First-principles data

According to DFT (LDA), MnNbO4 [Cmmm] (remark: not the ground state) has a net moment of 0.45 μB/atom.

At the WC level, AlC₄GaMn₄ [C2/m] (remark: not the ground state) shows a calculated band gap of 0.00 eV.

In experiments on unstrained CuF2 (P21/c), the volume is 11.57 Å³/atom (diffraction). At the rVV10 level, CuF₂ [Pbca] (uniaxially strained by -0.5% along [100]) shows a volume of 11.4 Å³/atom.

At the MACE-MPA-0 (machine-learned potential) level, Al₂GaLuO₆ [R3] (remark: without LO-TO splitting) shows a top optical phonon of 679 cm-1.

According to DFT (LDA), Al₃BSb₄ [P-4m2] has a bulk modulus of 64 GPa.

Measurements on InN (P63mc) find a volume of 15.39 Å³/atom (diffraction). According to DFT (r2SCAN), InN [F-43m] has a volume of 15.6 Å³/atom.

According to DFT (PBEsol), MnNi [R-3m] (remark: doubtful) has a density of 9.108 g/cm³, a mean distance to the nearest neighbour of 2.428 Å, a lattice constant a of 2.428 Å, a lattice constant c of 12.18 Å and a mean distance from the Mn site to its 12 nearest neighbours of 2.447 Å.

According to rev-vdW-DF2, B₅N₈Sb₃ [Pmm2] (at 1 GPa) has a density of states within about 0.4 eV of the Fermi level of 0.329 states/eV per atom.